- Y₂Sb(100) surface (I4/mmm, no. 139), 6.6 Å film: DFT-HSE06 WF 3.01 eV
- Cs₂TlMnCl₆(110) surface (Fm3̄m, no. 225), 11.2 Å film: DFT-HSE06 WF 5.94 eV
- TiPt₂Al₄(0001) surface (R3̄m, no. 166), 13.8 Å film: DFT-r2SCAN WF 4.33 eV
- Ca₃Pt₂In₃(101̄0) surface (P6̄2m, no. 189), 12.7 Å film: vdW-DF-cx WF 3.09 eV
- LaZn₃Al(100) surface (I4mm, no. 107), 8.6 Å film: vdW-DF-cx WF 2.97 eV
- Sc₅Ru₄Rh(110) surface (P4/mmm, no. 123), 4.5 Å film: DFT-r2SCAN WF 3.57 eV
- Ti4InSbN2 (P-6m2), (11-20) surface, 7.9 Å film: SCAN+rVV10 WF 3.81 eV
- Pd₂AuCu₂, film with its surfaces parallel to the (001) planes, about 9 Å thick ({110} on the underlying tetragonal axes): DFT-PBEsol WF 4.75 eV
- Zr3NbCu2 (P4/mmm), (110) surface, 9.3 Å film: DFT-PBEsol WF 3.97 eV
- Au₂GaSb(110) surface (I4̄2d, no. 122), 11.2 Å film: HISS (remark: doubtful: the cells may differ in a second way, such as a distortion that only some of them made, so their differences needn't come from the stated change) WF 4.78 eV
- HfTi5In6 (Immm), (001) surface, 19.0 Å film: optB88-vdW WF 4.24 eV
- InSn(001) surface (Pmmn, no. 59), 6.7 Å film: DFT-PBEsol (remark: doubtful) WF 4.23 eV
- Zr₅FeZn₄(110) surface (P4/mmm, no. 123), 9.2 Å film: r2SCAN+rVV10 WF 4.15 eV
- Fe₄PtPd₂Ni₃(110) surface (P4mm, no. 99), 7.4 Å film: DFT-r2SCAN WF 4.62 eV
- Pd₃NiSb₈(0001) surface (R3̄, no. 148), 11.1 Å film: OFR2 WF 4.43 eV
- TiTaWAl, film with its surfaces parallel to the (110) planes, about 12 Å thick, with Ag for the outermost Al: WC WF 4.35 eV
- Cu2NiAsS4 (I-42m), (100) surface, 13.0 Å film: DFT-PBEsol WF 5.10 eV
- BaSrAl₂(100) surface (Cmcm, no. 63), 9.0 Å film: DFT-r2SCAN WF 2.94 eV
- HfNbAg, (100) film, about 8 Å thick, with Li for the outermost Ag: DFT-HSE06 WF 3.28 eV
- Sc₂N(001) surface (I4₁/amd, no. 141), 7.1 Å film: SCAN+rVV10 WF 2.94 eV
- TiNi₂Sn(110) surface (Fm3̄m, no. 225), 8.5 Å film: HSE12s+SOC WF 4.41 eV
- iron disilicide(101) surface (P4/mmm, no. 123), 11.9 Å film: DFT (LDA) WF 4.77 eV [expt.: FeSi2 (Cmce): work function = 4.7 eV (film, ultraviolet photoelectron spectroscopy)]
- Sr₂NiCuP₂(112̄0) surface (P6̄m2, no. 187), 9.9 Å film: rMS-RPBEl WF 3.03 eV
- Hf₂ZrNbN₄(100) surface (I4̄m2, no. 119), 4.5 Å film: DFT-r2SCAN (remark: doubtful) WF 2.64 eV
- La₃Te₂S(101̄0) surface (P3̄m1, no. 164), 11.2 Å film: r2SCAN+SOC WF 3.17 eV
- PtPd₂Al(101) surface (I4/mcm, no. 140), 4.4 Å film: mBEEF WF 5.21 eV
- La3Pt2NiSn3, (10-10) film, about 13 Å thick (on the ordered crystal's own axes), with Y for the outermost La: HISS WF 3.42 eV
- YMn2PN (Cmcm), (100) surface, 5.4 Å film: DFT-HSE06 WF 3.48 eV
- YScMn₂CSi₂(010) surface (Cm, no. 8), 5.5 Å film: r2SCAN+rVV10 WF 3.98 eV
- Sc₅Si₂Te₂, film with its surfaces parallel to the (001) planes, about 11 Å thick (on the ordered crystal's own axes), with La for the outermost Sc: optPBE-vdW WF 2.72 eV
- YTe₂, film with its surfaces parallel to the (100) planes, about 11 Å thick: HSEsol WF 5.46 eV
- RuIr5 (Cmmm), (100) surface, 5.7 Å film: DFT-r2SCAN WF 5.29 eV